Computed values

Within PBE, PtRu$_4$ in P$\bar{3}$m1, #164 (-1% biaxial strain in the (0001) plane) is found to have a mean atomic volume of 14.0 Å³/atom.

ordered Zr$_{0.5}$Ti$_{0.5}$O$_2$ in Cmmm, #65 was studied in LDA, where its calculated VBM–CBM gap equals 2.09 eV. In the lab, Zr0.5Ti0.5O2 (alloy, Pbcn) shows a band gap of 3.65 eV (diffuse reflectance at room temperature).

SnGe$_2$Te$_3$ in C2/m, #12 was studied in MACE-MPA-0 (machine-learned potential), where its ΔH$_f$ equals -0.16 eV/atom.

Si$_2$N$_2$O in Cmc2$_1$, #36 (+2% uniaxial strain along [100], other dimensions held) was studied in PBE, where its lowest Γ-point phonon frequency excluding acoustic modes (imaginary reported as negative) equals 180.9 cm^-1.